DFT results

At the PET-OMat-S (machine-learned potential) level, As1 Ca1 Li1 (P-6m2, #187) shows an atomic volume of 21.7 A^3/atom.
At the r2SCAN level, Ag1 Al1 Sn1 Te4 (I-4, #82) shows an atomic volume of 34.0 A^3/atom.
According to r2SCAN, Cu1 Mg2 Sc2 (I4/mmm, #139) has an atomic volume of 20.7 A^3/atom.
According to HSEsol, Cs2 Hg1 I6 Sn1 (R-3, #148) has an atomic volume of 43.0 A^3/atom.
According to r2SCAN, Zr5VAu2 (P-4m2) (remark: not the ground state) has an atomic volume of 20.1 A^3/atom.
At the HSE06 level, Al9 Nb1 Ti2 (Fmmm, #69) shows an atomic volume of 15.7 A^3/atom.
At the SCAN+rVV10 level, ZnCN2 (R-3m) shows an atomic volume of 10.4 A^3/atom. When ZnCN2 (I-42d) is measured, the volume is 13.16 Å³/atom (293 K, diffraction).
According to PBE0+SOC, Ag1 Ga2 Sb1 Te2 (I-4m2, #119) has an atomic volume of 30.2 A^3/atom.